DFT results

Task: estimate the DFT (LDA) result for alpha-cesium lead bromide.
Answer: electron effective mass 0.20 electron masses

Q: What does MACE-MPA-0+D3(BJ) (machine-learned potential) give for ordered W0.5Mo0.5Se2 in P-3m1 (-1% uniaxial deformation along [11-20])?
A: The energy relative to the unstrained cell is 1.189 meV/atom and the uniaxial stress, positive in tension is -1.888 GPa.

Task: estimate the GFN1-xTB (tight binding) result for Si4CGe3 in Pm (+2.4% uniaxial deformation along [001]).
Answer: energy relative to the unstrained cell 5.428 meV/atom and uniaxial stress, positive in tension 3.574 GPa

Q: What does DFT (r2SCAN) give for the vanadium molybdenum nitride VMo3N4 in P-3m1 (+1% biaxial strain parallel to (0001))?
A: The density of states within about 0.2 eV of the Fermi level is 0.410 states/eV per atom, the energy relative to the unstrained cell is 4.003 meV/atom and the mean in-plane stress, positive in tension is 6.787 GPa.

Task: estimate the DFT (PBEsol) result for chromium tantalate (CrTaO4) in Cmcm (remark: doubtful).
Answer: hole mass (harmonic mean over directions) 2.453 m_e

Q: What does DFT (PBE) give for hcp gold in P63/mmc?
A: The volume is 18.0 Å³ per atom.
Experiment gives it a volume of 17.77 Å³/atom (diffraction).

Task: estimate the MACE-MPA-0 (machine-learned potential) result for the calcium zirconium tin oxide Ca3ZrSn2O9 in Cmmm.
Answer: volume 13.8 Å³ per atom

Q: What does PBE+D3(BJ) give for the Na-Mg-Sn compound Na2MgSn in P63/mmc (remark: doubtful: the cell isn't fully relaxed; without LO-TO splitting)?
A: The highest zone-center phonon is 379 cm⁻¹.

Task: estimate the DFT (r2SCAN) result for sodium yttrium bromide (Na3YBr6) in Fm-3m (6 GPa).
Answer: volume 28.5 Å³ per atom

Q: What does hybrid DFT (HSE06) give for orthorhombic zinc silicon nitride (-3% strain along the [001] axis, no transverse cell relaxation)?
A: The theoretical band gap is 5.10 eV.

Task: estimate the DFT (r2SCAN) result for V2Ba3P4O18 in P-1.
Answer: largest spin moment on one atom 0.000 μB

Task: estimate the DFT (PBEsol) result for gallium arsenide (GaAs) (+1% uniaxial deformation along [111]).
Answer: volume 22.8 Å³ per atom
When unstrained GaAs (F-43m) is measured, the volume is 22.59 Å³/atom (diffraction).